Calculated properties

DFT-PBEsol gives Ga2PAs [P3m1] (at 4.5 GPa) a change in volume of -5.087 %.
DFT-PBEsol predicts that GaSc$_5$N$_6$ [P$\bar{6}$m2] has a hole mass (harmonic mean over directions) of 0.306 m_e, a shear modulus (Hill average) of 69.64 GPa, a Young's modulus (Hill average) of 184.0 GPa, a Poisson's ratio (Hill average) of 0.321 and a longitudinal speed of sound in a polycrystal of 8.050 km/s.
RPBE predicts that ordered In$_{0.5}$Al$_{1.5}$O$_3$ [Cm] (lattice fixed to that of InGa$_3$O$_6$) has an electron effective mass of 0.31 electron masses.
PW91 gives ordered AlP$_{0.5}$As$_{0.5}$ [Pmm2] a calculated band gap of 1.43 eV.
In experiments on unstrained PdSe2 (Pbca), the volume is 21.20 Å³/atom (diffraction). DFT-PBEsol gives PdSe2 [Pa-3] (-2.4% uniaxial strain along [110]) a volume of 19.3 Å³ per atom.
DFT (LDA) predicts that BaMg$_{14}$Ga [Amm2] (-1% biaxial strain parallel to (010)) has a lattice constant a of 10.06 Å, a lattice constant b of 6.349 Å, a lattice constant c of 11.47 Å, a density of 2.479 g/cm³, a mean distance to the nearest neighbour of 3.012 Å and a shortest distance from Mg to its first shell of neighbours of 2.828 Å.
DFT-PBEsol predicts that CaHg$_2$Sb$_2$ [I4/mmm] (external pressure of 2 GPa) has a density of states within about 0.2 eV of the Fermi level of 0.484 states/eV per atom.
DFT-PBEsol gives Rh$_3$O$_4$ [Fd$\bar{3}$m] (lattice fixed to that of Co$_3$O$_4$) an elastic constant C11 of 284.0 GPa, an elastic constant C12 of 698.5 GPa and an elastic constant C44 of -308.6 GPa.